DFT results

Compound; Space group; Case; Functional; Remark; Result; experiment
Bi₂In₂Se₅; #164; (0001) biaxial strain, ε∥ = -4.5%, ε⊥ = 0; DFT-LDA; -; "E_strain 48.66 meV/atom; average in-plane stress (tensile positive) -7.185 GPa"; -
Li₄HF₃; #221; -; PET-MAD-S 1.6 (machine-learned potential); -; ΔHf -2.51 eV atom⁻¹; -
AcRbS₂; #194; -; HSE06 hybrid DFT; -; calculated electronic band gap 3.79 eV; -
GaScZnSe₃Te; #1; -; SevenNet-l3i5 (machine-learned potential); -; volume 29.2 Å³ per atom; -
SeO2; P42/mbc; -; HSE06+D3(BJ); -; calculated direct gap Eg,dir 5.460 eV; -
In2PAs; Pmn21; -; PET-OMAD-S (machine-learned potential); -; volume 26.8 Å³ per atom; -
C15 ZrCr2; Fd-3m; -; PBEsol+DMFT; -; "largest screened d-shell local moment in the paramagnetic phase 0.193 μ_B; max. instantaneous d moment 2.086 μ_B; m*/m_band 1.260"; -
Pb2HgSSe2; P3m1; -; N12; without LO-TO splitting; ω_max(Γ) 229 1/cm; -
Ga2Al2BP5; R3m; -; r2SCAN meta-GGA; -; ΔHf -0.44 eV atom⁻¹; -
Cu₂ZnSrAs₂; #164; -; PET-OMat-S (machine-learned potential); doubtful: the cell is unstable against strain in DFT; "elastic tensor component C11 122.8 GPa; elastic tensor component C12 66.83 GPa; elastic tensor component C13 39.51 GPa; elastic tensor component C33 103.3 GPa; elastic tensor component C44 -108.2 GPa"; -
Ni3Si; Pm-3m; -; optB86b-vdW; -; volume 10.6 Å³ per atom; -
In₄SbPBi₂; #82; biaxial ε∥ = +1%, (001) plane; r2SCAN meta-GGA; -; frequency of the lowest Γ-point optical mode (negative values denote imaginary frequencies) 33.72 1/cm; -
4H-Ge; #194; (112̄0) biaxial strain, ε∥ = +3.6%, ε⊥ = 0; Tersoff (force field); -; "E_strain 32.10 meV/atom; average in-plane stress (tensile positive) 5.815 GPa"; -
Sr2NCl; P63/mmc; -; PET-OMat-S (machine-learned potential); -; "lattice thermal conductivity at 300 K, averaged over x, y and z 3.447 W/mK; phonon thermal conductivity perpendicular to the c-axis at 300 K 4.431 W/mK; κL along the c axis at 300 K 1.478 W/mK; mean phonon thermal conductivity κph at 300 K, excluding phonon-isotope scattering 3.498 W/mK"; -
PtZn3; Pmm2; -; HSE12s; -; "transverse wave speed cT in a polycrystalline solid 2.149 km/s; elastic-constant Debye temperature TD 293.9 K"; -
Pt₂ZrS₅Se; #156; -; HSE06+D3(BJ); -; frequency of the lowest Γ-point optical mode (negative values denote imaginary frequencies) 36.94 1/cm; -
cubic InN; -; +1.2% strain applied along the [111] axis; PET-MAD-S 1.6+D3(BJ) (machine-learned potential); -; volume 15.5 Å³ per atom; unstrained InN (P63mc): volume = 15.39 Å³/atom (diffraction)
Zn₃HgCd₂S₆; #156; (101̄0) biaxial strain, ε∥ = +2%, ε⊥ = 0; Stillinger-Weber (force field); -; "E_strain 9.437 meV/atom; average in-plane stress (tensile positive) 3.173 GPa"; -
SrMgAl4; P6/mmm; -; DFT (PBEsol); -; volume 21.9 Å³ per atom; -
Na3TaS2Se2; Fmm2; -; HSE06 hybrid DFT; -; frequency of the lowest Γ-point optical mode (negative values denote imaginary frequencies) 45.65 1/cm; -
rock salt CdS; #225; (001) biaxial strain, ε∥ = +2%, ε⊥ = 0; DFT (PBEsol); doubtful: the gap is so narrow that the bands may be crossed or inverted; calculated electronic band gap 0.03 eV; unstrained CdS (wurtzite, P63mc): band gap = 2.42 eV (at Γ)
BeCs₄Sb₂; #166; -; r2SCAN meta-GGA; -; me* 0.33 m₀; -
Fr2MoCuI6; Fm-3m; at 1 GPa; PBE0; "not the ground state; without LO-TO splitting"; ω_max(Γ) 179 1/cm; -
CaMn2P2; P-3m1; +0.75% uniaxial strain along [0001]; DFT-LDA; -; net magnetization 0.81 Bohr magnetons per atom; -